Simulation summary

| compound | symmetry | system | theory | remark | static dielectric constant | expt. |
|---|---|---|---|---|---|---|
| chalcopyrite MgSiSb$_{2}$ | - | - | DFT-PBEsol | doubtful | 14.8 | - |
| AlN (aluminium nitride) | - | (10$\bar{1}$0) plane strained biaxially by +0.8% | DFT-PBEsol | - | 8.7 | unstrained AlN (wurtzite, P63mc): static permittivity = 9.14 (average) |
| stishovite (SiO2) | P42/mnm | - | DFT (LDA) | - | 10.1 | SiO2 (amorphous, quartz glass): static permittivity = 3.8 |
| trigonal GaSc$_{2}$N$_{3}$ | P$\bar{3}$m1 | lattice parameters set to Sc$_{2}$InN$_{3}$ values | DFT-PBE | - | 140.6 | - |
| hexagonal ScTlS$_{2}$ | P6$_{3}$/mmc | (0001) plane strained biaxially by -1% | DFT-PBEsol | - | 27.9 | - |
| 2H-zinc(II) sulfide | - | (0001) plane strained biaxially by +2% | DFT-PBE | - | 9.7 | unstrained ZnS (F-43m): static permittivity = 8.9 (300 K, oscillator fit to infrared reflectivity) |
| orthorhombic GeSi$_{2}$N$_{4}$ | Imma | +1.12% shear deformation between [010] and [001] | DFT-PBEsol | - | 14.1 | - |
| trigonal Mo$_{2}$Se$_{3}$Te | P3m1 | (0001) plane strained biaxially by -1% | PBE+D3(BJ) | doubtful | 16.5 | - |
| LaCuOSe | P4/nmm | -2% biaxial strain in the (001) plane | DFT-PBE | - | 20.8 | - |
| rutile magnesium difluoride | P4$_{2}$/mnm | +1.6% strain along the [110] axis, no transverse cell relaxation | DFT-PBE | - | 5.6 | unstrained MgF2 (P42/mnm): static permittivity = 5 (bulk value) |
| rhombohedral Ti$_{2}$AlCuO$_{6}$ | R3 | - | DFT-r2SCAN | doubtful | 26.2 | - |
| hexagonal TiSiC$_{2}$ | P6$_{3}$mc | lattice parameters set to HfSiC$_{2}$ values | DFT-PBEsol | doubtful | 25.7 | - |
| orthorhombic ZnCd$_{2}$S$_{3}$ | Imm2 | at p = 6 GPa | DFT-PBE | - | 8.9 | - |
| AlB2N3 | P63mc | +1% biaxial strain in the (0001) plane | DFT (LDA) | - | 9.0 | - |
| trigonal CdMgTe$_{2}$ | P3m1 | (0001) biaxial strain, ε$_{∥}$ = +1.5%, ε$_{⊥}$ = 0 | DFT-PBEsol | doubtful | 9.8 | - |
| rhombohedral AlInN$_{2}$ | R$\bar{3}$m | lattice parameters set to ScAlN$_{2}$ values | DFT-PBE | - | 23.2 | - |
| CaBrCl | P2/m | - | DFT-PBEsol | - | 7.5 | - |
| MgBe2N2 | P-3m1 | - | r²SCAN+D4 | - | 11.4 | - |
| rock-salt potassium hydride | - | - | DFT-PBEsol | - | 7.8 | - |
| rhombohedral PtSn$_{3}$S$_{7}$Se | R3m | +0.5% uniaxial deformation along [0001] | DFT-PBEsol | doubtful | 13.7 | - |
| hexagonal CdKCO$_{3}$F | P$\bar{6}$m2 | - | DFT-r2SCAN | - | 9.9 | - |
| cubic CaCl$_{2}$ (calcium dichloride) | Fm$\bar{3}$m | (001) plane strained biaxially by +1% | AM05 | - | 11.6 | unstrained CaCl2 (deformed rutile, Pnnm): static permittivity = 10.5 |
| Ca4P2O | I4/mmm | - | DFT-PBE | - | 32.0 | - |
| monoclinic SnAgNaBaSe$_{4}$ | C2 | at p = 1 GPa | r²SCAN+D3(BJ) | - | 11.6 | - |